Simulation summary

At the SevenNet-0 (machine-learned potential) level, Ni3Si5As (P3m1) shows a mean atomic volume of 13.9 Å³ per atom.
Experiment gives TiBaO3 (P4mm) an electron mass of 6.5 m_e. At the GGA-PBE level, cubic perovskite TiBaO₃ shows an electron effective mass of 0.60 m0.
According to r2SCAN meta-GGA, AlGa₂YN₄ (R3m, No. 160) has an electron effective mass of 0.39 m0.
According to rev-vdW-DF2, Mo₂W₃HfN₆ (C2/m, No. 12) (-3.6% biaxial strain in the (001) plane) has a N(E) within ~0.4 eV of EF of 0.381 states/eV per atom.
At the GGA-PBEsol level, Cr₃Nb₂Hf₃N₈ (Pm, No. 6) shows a net magnetization of 0.42 μ_B/atom.
According to PET-OMat-S (machine-learned potential), TaSiC₂ (P-4m2, No. 115) (remark: without LO-TO splitting) has a highest-frequency Γ mode without LO–TO splitting of 712 cm^-1.
At the DFT-LDA level, Sr2TiSnO6 (P4/mmm) shows a calculated smallest valence-to-conduction band gap at the same k-point of 2.292 eV.
Experiment gives unstrained Be2C (Fm-3m) a volume of 6.77 Å³/atom (diffraction). According to SevenNet-l3i5 (machine-learned potential), antifluorite Be₂C (+2.4% biaxial strain in the (110) plane) has a mean atomic volume of 7.0 Å³ per atom.
At the SCAN level, LaCsNF (R3m, No. 160) (+3% uniaxial strain along [11-20]) shows a calculated E_gap of 1.56 eV.
At the PET-OMat-S (machine-learned potential) level, SnPb (F222, No. 22) shows a mean atomic volume of 30.8 Å³ per atom.
At the GGA-PBEsol level, a sheet of Ge (remark: doubtful) shows a work function Φ of 4.57 eV.
According to GGA-PBEsol, HfZrSe4 (R-3m) (-1.5% biaxial strain in the (0001) plane) has an out-of-plane strain ε⊥ for the (0001) orientation of 1.421 %.
According to GGA-PBE, BiGaNi₆ (Pmm2, No. 25) (+4.5% biaxial strain in the (010) plane) (remark: doubtful) has a N(E) within ~0.2 eV of EF of 0.942 states/eV per atom.
At the optB88-vdW level, ilmenite BiNaO₃ (R-3, No. 148) shows an enthalpy of formation of -1.27 eV/atom.
At the PET-MAD-S 1.6+D3(BJ) (machine-learned potential) level, ordered Ga₁.₅Al₀.₅O₃ (Cm, No. 8) (-0.8% uniaxial strain along [010]) shows a mean atomic volume of 10.1 Å³ per atom.
At the vdW-DF-C09 level, Al₃B₃N₄Sb₂ (Cm, No. 8) shows a N(E) within ~0.4 eV of EF of 0.105 states/eV per atom.